Computed values

[PET-OMAD-S+D3(BJ) (machine-learned potential)] Br₄Sn [#14], P = 2 GPa: mean atomic volume = 29 A^3/atom; vs experiment: Br4Sn (P21/c) at ambient pressure: volume 38.96 Å³/atom (diffraction)